DFT results

Sc₂BiSbSe₄Te₂ (space group Cm) by PBE+D3(BJ) -> calculated band gap Eg 0.41 eV
Sc₄AlN₅ (space group R3̄m), Si on the N site (Si_{N}) (site 3 of 3), on 1 of 20 sublattice sites by PBEsol -> a-axis length 3.130 angstrom, unit-cell edge length c 38.60 angstrom, average bond length at the dopant site (6 nearest neighbors) 2.413 angstrom, lattice volume change on a per-atom basis 3.221 %
spinel-type Fe₂AlO₄ by rSCAN -> density of states within about 0.4 eV of the Fermi energy 0.348 states/eV per atom, electron spin polarization in an energy window around EF -100 %, largest atomic spin magnetic moment 3.917 Bohr magnetons
RbLaO2 (space group R-3m), (11-20) surface, 3.8 Å film by CHGNet 0.3.0 (machine-learned potential) -> surface energy 0.43 J m⁻²
Ti₃IrSi₄ (space group Pm), Ga on the Si site (Ga_{Si}) (site 1 of 4), x_Ga = 25% by r2SCAN -> a-axis length 4.931 angstrom, unit-cell edge length b 3.835 angstrom, average bond length at the dopant site (9 nearest neighbors) 2.608 angstrom, lattice volume change on a per-atom basis 2.015 %
CaGaN (space group P4/nmm) by PET-MAD-S 1.6 (machine-learned potential) -> cell volume per atom 15.9 Å³/atom; vs observed: volume = 16.05 Å³/atom (diffraction)
hexagonal CdTe(112̄0) surface, 14.0 Å thick film by revPBE+D3(BJ) (remark: doubtful: it includes the strain energy of another functional's geometry) -> surface energy 0.40 J m⁻²
Bi₂TeI (space group R3̄m), Cl on the Te site (Cl_{Te}), x_Cl = 12.5% by PBE+D3(BJ) (remark: doubtful: the moment doesn't fit the electron count, so bands are partly filled on this k-mesh) -> total spin moment ms of the cell 0.554 Bohr magnetons, largest atomic spin magnetic moment 0.043 Bohr magnetons
LiCl(112̄0) surface (space group P6₃mc), 9.8 Å thick film by PBE+D3(BJ) -> valence band maximum below the vacuum level 7.56 eV
Pt2Bi3Sb (space group R-3), (0001) surface, 11.9 Å film by PBE -> electron work function 4.08 eV
Mg₃Zn₂O₅ (space group C2/m), neutral O-site vacancy (V_{O}) (next to 3 Mg and 3 Zn), pure-element reservoirs, 30-atom supercell by PBEsol -> formation energy 5.10 eV
B2 YZn by PBEsol -> cell volume per atom 21.8 Å³/atom; vs observed: volume = 22.90 Å³/atom (diffraction)
3R-MoS₂, atomically thin sheet, 1-layer slab by PBE (remark: doubtful: it includes the strain energy of another functional's geometry) -> ΔHf -0.90 eV/atom
ScInN₂ (space group P4/mmm), C on the N site (C_{N}) (next to 2 In and 4 Sc), on 1 of 16 sublattice sites by PBEsol -> a-axis length 3.234 angstrom, unit-cell edge length c 4.588 angstrom, average bond length at the dopant site (6 nearest neighbors) 2.288 angstrom, lattice volume change on a per-atom basis 0.507 %
MgCdTe₂ (space group P3m1) by WC (remark: doubtful: it includes the strain energy of another functional's geometry) -> ΔHf -0.57 eV/atom
orthorhombic PtSi (space group Pnma), (010) surface, 9.0 Å film by PBEsol -> electron work function 5.05 eV; vs observed: PtSi (Pnma): work function = 5.4 eV (300 K)